Calculated properties

Calculations on Na3Sr2SbO6 (Fddd) with r2SCAN yield a K0 of 84 GPa.
With r2SCAN, we obtain for Ni2Cu7Be8Pb (P4/nmm) a K0 of 101 GPa.
Calculations on LaNb3O9 (Pnma) with r2SCAN yield a K0 of 179 GPa.
With r²SCAN+rVV10, we obtain for CaMgS2 (P3m1) a K0 of 55 GPa.
Calculations on Ac2Si2S7 (P-1) with r2SCAN yield a K0 of 53 GPa.
Calculations on half-Heusler MnPtBi with r²SCAN+rVV10 yield a K0 of 108 GPa.
With r2SCAN, we obtain for Y3Ag2In (P-3m1) a K0 of 68 GPa.
Calculations on Mg2Hf5O12 (P1) with r2SCAN yield a K0 of 195 GPa.
With r²SCAN+rVV10, we obtain for Os3AsP5 (Pmn21) a K0 of 220 GPa.
With r2SCAN, we obtain for Nb3GeC2 (P63/mmc) a K0 of 226 GPa.
With r2SCAN, we obtain for In11(CN2)3N9 (P31m) a K0 of 97 GPa.
With r2SCAN, we obtain for Ti6Ru6OsAl (C2/m) a K0 of 234 GPa.
With PBEsol, we obtain for MgPd5Te (P4/mmm) a K0 of 146 GPa.
Calculations on Sc2Hf3Ir3Cu2Sn2Sb3 (P3m1) with r2SCAN yield a K0 of 128 GPa.
With r2SCAN, we obtain for TaPtAl (Imma) a K0 of 229 GPa.
With r2SCAN, we obtain for Sr4In (P21/c) a K0 of 15 GPa.
With r2SCAN, we obtain for Nb4MoGe3 (I4/mcm) a K0 of 201 GPa.
Calculations on La5InN4 (P63/mmc) with r2SCAN yield a K0 of 89 GPa.
With r2SCAN, we obtain for Rh3AgSn2 (C2/m) a K0 of 172 GPa.
With r2SCAN, we obtain for ordered ScAs0.5P0.5 (Fd-3m) a K0 of 97 GPa.
Calculations on LuCl2 (P63/mmc) with r²SCAN+D4 yield a K0 of 26 GPa.
With r²SCAN+U, we obtain for NiWO4 (P2/c) a K0 of 175 GPa. Experiment gives it a bulk modulus of 137 GPa (monoclinic wolframite, powder, high-pressure synchrotron XRD).
With r2SCAN, we obtain for BaLuGaTaN3 (Cmcm) a K0 of 97 GPa.
With r2SCAN, we obtain for Fe2Ga (Pnma) a K0 of 154 GPa.
Calculations on YNi2Si2 (I4/mmm) with r2SCAN yield a K0 of 146 GPa.
With r2SCAN, we obtain for Y3PdAu (R3) a K0 of 72 GPa.
Calculations on BaCaYCuTeSe3 (Cmc21) with r²SCAN+rVV10 yield a K0 of 53 GPa.
With r2SCAN, we obtain for Ta3Si4N9 (P-6m2) a K0 of 114 GPa.
With r2SCAN, we obtain for KThPt4 (P6/mmm) a K0 of 69 GPa.
Calculations on Y5SiTe4 (C2/m) with r²SCAN+rVV10 yield a K0 of 65 GPa.
Calculations on NiHf11O24 (P-1) with r2SCAN yield a K0 of 218 GPa.
With r2SCAN, we obtain for MgRhSn2 (C2/m) a K0 of 84 GPa.